Simulation summary

At the r2SCAN+SOC level, B2 PdMg shows a N(E) within ~0.2 eV of EF of 0.432 states/eV per atom and an average Fermi velocity of 8.119 10⁵ m/s.
At the PBEsol level, orthorhombic ordered W₀.₅Mo₀.₅Si₂ (#67) shows a volume per atom of 13.3 Å3/atom.
At the PET-OMAD-S (machine-learned potential) level, hexagonal Zr₄AlSn (#187) shows a volume per atom of 20.7 Å3/atom.
According to SCAN, B2 CoTi (remark: doubtful) has a spin polarization around the Fermi energy of 55.54 %.
According to PET-OMat-S (machine-learned potential), monoclinic HfTiNbVN₄ (#10) has a ΔHf of -1.37 eV/atom.
At the r2SCAN level, orthorhombic ordered Mg₀.₂₅Zn₀.₇₅Cl₂ (#71) shows a ΔHf of -1.48 eV/atom.
According to PET-OMAD-S (machine-learned potential), Pt5S4 (P21/c) (remark: without LO-TO splitting) has an ω_max(Γ) of 379 cm^-1.
At the PBEsol level, trigonal ScMn₂Sb₂ (#164) (biaxially strained by -2.4% in the (0001) plane) shows a net spin moment of 0.00 μ_B/atom.
At the PBEsol level, orthorhombic Fe₃Co₂Ni (#65) (+3% uniaxial strain parallel to [100]) shows a longest Fe–X distance (X = first-shell neighbor) of 2.899 angstrom and an average lateral strain of -1.150 %.
According to r2SCAN0+D4, Sb2S3 (R-3m) (-0.5% biaxial strain in the (0001) plane) (remark: doubtful: it includes the strain energy of another functional's geometry) has a ΔE vs. the undeformed cell of -0.263 meV per atom.
According to PBEsol, rhombohedral MgZn₄S₄Se (#160) has a me* of 0.16 m_e.
At the PBE level, orthorhombic ScFeB₄ (#55) shows a maximum spin magnetic moment on a single atom of 0.000 Bohr magnetons.
According to optB88-vdW, hexagonal AlC₆ (#191) has a N(E) within ~0.2 eV of EF of 0.252 states/eV per atom.
At the LDA level, cubic Zn₄SiIBr₃ (#215) shows a ΔHf of -0.14 eV/atom.
At the PBEsol level, VMnAl2B2 (Amm2) (+1% biaxial strain in the (001) plane) shows a N(E) within ~0.2 eV of EF of 0.423 states/eV per atom, a spin polarization around the Fermi energy of 27.24 %, a maximum spin magnetic moment on a single atom of 0.930 Bohr magnetons, a ΔE vs. the undeformed cell of 2.100 meV per atom and an average in-plane normal stress (+ tensile, − compressive) of 3.032 GPa.
At the PBEsol level, monoclinic TiPtSi₂ (#6) (+1% uniaxial strain parallel to [100]) shows a N(E) within ~0.4 eV of EF of 0.609 states/eV per atom, a ΔE vs. the undeformed cell of 0.761 meV per atom and a uniaxial stress σ (positive in tension) of 1.335 GPa.
According to PET-MAD-S 1.6 (machine-learned potential), rhombohedral Y₂ScAlN₄ (#160) (remark: without LO-TO splitting) has an ω_max(Γ) of 658 cm^-1.
According to r2SCAN, orthorhombic In₂AlGaP₃As (#25) (P = 2 GPa) has a static εr of 11.6.
At the MACE-MPA-0 (machine-learned potential) level, orthorhombic NbWMo₆ (#47) (+3.6% uniaxial strain parallel to [100]) shows a volume per atom of 16.3 Å3/atom.
At the AM05 level, tetragonal BaMg₂Pb₂ (#129) (biaxially strained by +0.75% in the (001) plane) (remark: doubtful) shows a N(E) within ~0.2 eV of EF of 0.265 states/eV per atom.
According to GFN1-xTB (tight binding), monoclinic ordered Ge₀.₁₈₇₅Si₀.₈₁₂₅ (#6) (under biaxial strain of +1.5% in the (001) plane, other dimensions fixed) has a me* of 0.34 m_e.
According to PBEsol, 2H-ZnS (uniaxially strained by +1% along [0001], zero transverse strain) has a ΔE vs. the undeformed cell of 0.488 meV per atom and a uniaxial stress σ (positive in tension) of 1.465 GPa.
According to PBE, tetragonal B₁₂PbGe (#123) has a volume per atom of 10.5 Å3/atom.
At the LDA level, alpha-Bi₂Se₃ shows a volume per atom of 27.2 Å3/atom. As measured, Bi2Se3 (R-3m) has a volume of 28.38 Å³/atom (diffraction).